Calculated properties

We ran r²SCAN, of the electrons alone, at long wavelengths on LuScW2N6 (C2/c) and found that its double refraction is 0.092 and its optical refractive index is 2.668.
When Hf2SiAsTe2 (P-4m2) is calculated with phonons alone in r²SCAN, at 300 K, the electron mean free path λ (300 K) is 16.1 nm.
We ran r²SCAN+rVV10 on K2BrClF2 (I4mm) and found that its ΔEf is -2.0 eV/atom.
When wurtzite ZnSe (P63mc) is calculated with LDA, the V/N is 22 A^3/atom. Measurements on ZnSe (P63mc) find a volume of 22.39 Å³/atom (diffraction).
We ran r2SCAN on LiPdAlSi (F-43m) and found that its flat-surface solar absorptance is 48 %, its negative of the ratio of the real to the imaginary part of the permittivity at 633 nm is 0.00, its R at 633 nm is 47 %, its luminous transmittance in daylight (10 nm film) is 19 %, its polarization-dependent reflectance difference (633 nm) is 0 points and its avg. imaginary dielectric constant from band-to-band transitions (800–2500 nm) is 16.6.
When BaTaO2N (P31) is calculated with r2SCAN, the net magnetization is 0.0 μB per atom.
We ran PBE0 on chalcopyrite NaPN2 (I-42d) and found that its calculated Eg^dir is 7.08 eV and its density ρ is 3.17 g cm⁻³.
When LiAuS (Fddd) is calculated with r2SCAN, the ΔEf is -0.8 eV/atom.
When HfRh6Si4 (P-6m2) is calculated with PBEsol with the coupling to phonons, the electronic specific heat coefficient γ is 11.33 mJ/(mol K²).
We ran r2SCAN on Cs3CrN3 (C2/m) and found that its density ρ is 4.91 g cm⁻³, its ΔE vs. competing phases is 7 meV/atom and its atomisation energy per atom is 3.21 eV/atom.
We ran HSE06 on LaBiO2Te (P4/nmm) and found that its calculated energy band gap is 1.0 eV.
We ran r2SCAN on K2NbVO6 (Pm) and found that its density ρ is 4.23 g cm⁻³ and its atomisation energy per atom is 5.59 eV/atom.